Calculated properties

DFT-PBEsol gives Pb2LaNbO6 [Pmm2] an E_form of -2.21 eV per atom.

EAM (force field) predicts that a (111) slab of Cu (22.6 Å thick layer) has a specific surface energy of 1.24 J/m². Experiment gives Cu (Fm-3m) a mean surface energy of 1.73 J/m².

DFT-PBEsol predicts that a (100) slab of Mn2As [P4/nmm] (7.1 Å thick layer) has an average nearest-neighbor distance of 2.420 Å, a slab thickness between the outermost nuclei of 5.556 Å and a minimum atomic pair distance r_min of 2.397 Å.

DFT-PBE predicts that the neutral arsenic vacancy (site 3 of 3) in Ga2Al2PAs3 [P1] (32-atom supercell) (remark: doubtful: the moment doesn't fit the electron count, so bands are partly filled on this k-mesh) has a net spin magnetisation per cell of 0.702 μB and a max. atomic spin moment ms of 0.050 μB.

DFT-PBE gives a (110) slab of PtAl4 [I4/m] (13.1 Å thick layer) (remark: doubtful: it includes the strain energy of another functional's geometry) a specific surface energy of 0.63 J/m².

DFT-r2SCAN predicts that a sheet of orthorhombic GeS [Pnma] (4 layers) has a computed Eg (direct) of 1.532 eV. Experiment gives bulk GeS (Pnma) a smallest direct gap of 1.59 eV (single crystal, 295 K, photoreflectance).

HSE06@PBE predicts that the (11-20) surface of In3AlN4 [P3m1] (3.4 Å film) has a CBM depth below vacuum of 4.00 eV.

AM05 predicts that a (11-20) slab of CuNbO3 [R-3c] (7.7 Å thick layer) has an IP of 5.44 eV.

r2SCAN+rVV10 gives neutral oxygen at an interstitial site in TaMo3S8 [Pmm2] (24-atom supercell) a DOS within ~0.4 eV of EF of 0.206 states/eV per atom.

MACE-MPA-0 (machine-learned potential) predicts that a (110) slab of beta-NiAl (12.2 Å thick layer) has a specific surface energy of 1.57 J/m².

DFT (LDA) gives a (010) slab of GeSiN2O [Cc] (8.4 Å thick layer) a CBM depth below vacuum of 4.50 eV.

DFT-PBE predicts that Na7LiSe4 [P-43m] has a bulk elastic modulus of 25 GPa.